PBEsol predicts that MoN (space group P6₃/mmc, No. 194) has a cell parameter a of 2.834 angstrom, a c-axis lattice parameter of 11.30 angstrom, a density of 9.290 g/cm³ and an average nearest-neighbor distance of 2.147 angstrom. When MoN (hexagonal) is measured, the density is 9.18 g/cm³ (theoretical (full) density). rev-vdW-DF2 gives ordered TiS₁.₅Se₀.₅ (space group P3m1, No. 156) (-0.75% biaxial strain in the (0001) plane) a cell parameter a of 3.389 angstrom, a c-axis lattice parameter of 11.59 angstrom, a density of 3.900 g/cm³, an average nearest-neighbor distance of 2.435 angstrom, a shortest Ti nearest-neighbour distance of 2.394 angstrom and a first-shell Ti bond distance (max.) of 2.560 angstrom. PBEsol gives hexagonal InGaO₃ a cell parameter a of 3.329 angstrom, a c-axis lattice parameter of 12.06 angstrom, a density of 6.672 g/cm³, an average nearest-neighbor distance of 1.992 angstrom, a shortest In nearest-neighbour distance of 2.192 angstrom and a first-shell In bond distance (max.) of 2.192 angstrom. In experiments on it, a = 3.31, c = 12.039 Å (diffraction). PBEsol gives ordered Hf₀.₂₅Zr₀.₇₅C (space group P4/mmm, No. 123) (-0.5% biaxial strain in the (001) plane) a cell parameter a of 3.275 angstrom, a c-axis lattice parameter of 9.331 angstrom, a density of 8.300 g/cm³, an average nearest-neighbor distance of 2.315 angstrom, a shortest C nearest-neighbour distance of 2.314 angstrom and a first-shell C bond distance (max.) of 2.351 angstrom. PBEsol gives CdSnSbBi (space group R3m) (+0.75% biaxial strain in the (0001) plane) a cell parameter a of 4.727 angstrom, a c-axis lattice parameter of 22.28 angstrom, a density of 6.492 g/cm³, an average nearest-neighbor distance of 2.828 angstrom, a shortest Cd nearest-neighbour distance of 2.755 angstrom and a first-shell Cd bond distance (max.) of 3.013 angstrom. r2SCAN gives ordered Sr₀.₂₅Ca₀.₇₅Si₂ (space group C222, No. 21) (-2.4% uniaxial strain along [010]) a cell parameter a of 6.164 angstrom, a unit-cell edge length b of 13.23 angstrom, a c-axis lattice parameter of 6.174 angstrom, a density of 2.852 g/cm³, an average nearest-neighbor distance of 2.550 angstrom and a shortest Sr nearest-neighbour distance of 3.116 angstrom. PBEsol predicts that Ge6Si5C (space group P3m1) has a cell parameter a of 3.802 angstrom, a c-axis lattice parameter of 18.91 angstrom, a density of 4.125 g/cm³, an average nearest-neighbor distance of 2.293 angstrom, a shortest C nearest-neighbour distance of 2.011 angstrom and a first-shell C bond distance (max.) of 2.265 angstrom. r2SCAN gives W₄Mo₃N₇ (space group P6̄m2, No. 187) (-1.2% biaxial strain in the (11-20) plane) a cell parameter a of 2.842 angstrom, a c-axis lattice parameter of 19.94 angstrom, a density of 13.22 g/cm³, an average nearest-neighbor distance of 2.152 angstrom, a shortest Mo nearest-neighbour distance of 2.197 angstrom and a first-shell Mo bond distance (max.) of 2.222 angstrom. PBEsol predicts that Sc₅InN₆ (space group C2/m, No. 12) has a cell parameter a of 10.54 angstrom, a unit-cell edge length b of 3.192 angstrom, a c-axis lattice parameter of 9.018 angstrom, a density of 5.131 g/cm³, an average nearest-neighbor distance of 2.218 angstrom and a conventional unit cell angle β of 115.3 deg. PBEsol predicts that Pt₃PdSi₄ (space group Pm, No. 6) (+0.75% uniaxial strain along [100]) has a cell parameter a of 5.600 angstrom, a unit-cell edge length b of 3.564 angstrom, a c-axis lattice parameter of 5.948 angstrom, a density of 11.24 g/cm³, an average nearest-neighbor distance of 2.427 angstrom and a shortest Pt nearest-neighbour distance of 2.419 angstrom. PBEsol gives HfNb₂N₃ (space group P3̄m1, No. 164) a cell parameter a of 3.118 angstrom, a c-axis lattice parameter of 7.669 angstrom, a density of 10.45 g/cm³ and an average nearest-neighbor distance of 2.204 angstrom. PBEsol gives Ga3B3N5As (space group Cm) a cell parameter a of 13.07 angstrom, a unit-cell edge length b of 2.974 angstrom, a c-axis lattice parameter of 7.093 angstrom, a density of 4.796 g/cm³, an average nearest-neighbor distance of 1.643 angstrom and a conventional unit cell angle β of 103.9 deg. r2SCAN gives NASICON-type RbSn₂P₃O₁₂ (+1.6% uniaxial strain along [0001]) a cell parameter a of 8.286 angstrom, a c-axis lattice parameter of 24.50 angstrom, a density of 4.157 g/cm³, an average nearest-neighbor distance of 1.664 angstrom, a shortest Sn nearest-neighbour distance of 2.030 angstrom and a first-shell Sn bond distance (max.) of 2.050 angstrom. As measured, unstrained RbSn2P3O12 (NASICON type, R-3) has a = 8.34, c = 24.007 Å (single crystal, 298 K, single-crystal X-ray diffraction) and a density of 4.187 g/cm³ (single crystal, 298 K, X-ray density, single-crystal X-ray diffraction). rVV10 predicts that AlBN2 (space group P-6m2) (at 4 GPa) has a cell parameter a of 2.864 angstrom, a c-axis lattice parameter of 6.404 angstrom, a density of 2.402 g/cm³, an average nearest-neighbor distance of 1.653 angstrom, a shortest Al nearest-neighbour distance of 1.653 angstrom and a first-shell Al bond distance (max.) of 1.653 angstrom. r2SCAN predicts that ordered Ge₀.₅Si₀.₅O₂ (space group I4̄, No. 82) has a cell parameter a of 4.968 angstrom, a c-axis lattice parameter of 7.455 angstrom, a density of 2.973 g/cm³, an average nearest-neighbor distance of 1.641 angstrom, a shortest Si nearest-neighbour distance of 1.622 angstrom and a first-shell Si bond distance (max.) of 1.622 angstrom. PBEsol gives GeTiO₄ (space group P3̄m1, No. 164) a cell parameter a of 5.742 angstrom, a c-axis lattice parameter of 18.98 angstrom, a density of 2.261 g/cm³, an average nearest-neighbor distance of 1.753 angstrom, a shortest Ge nearest-neighbour distance of 1.737 angstrom and a first-shell Ge bond distance (max.) of 1.741 angstrom.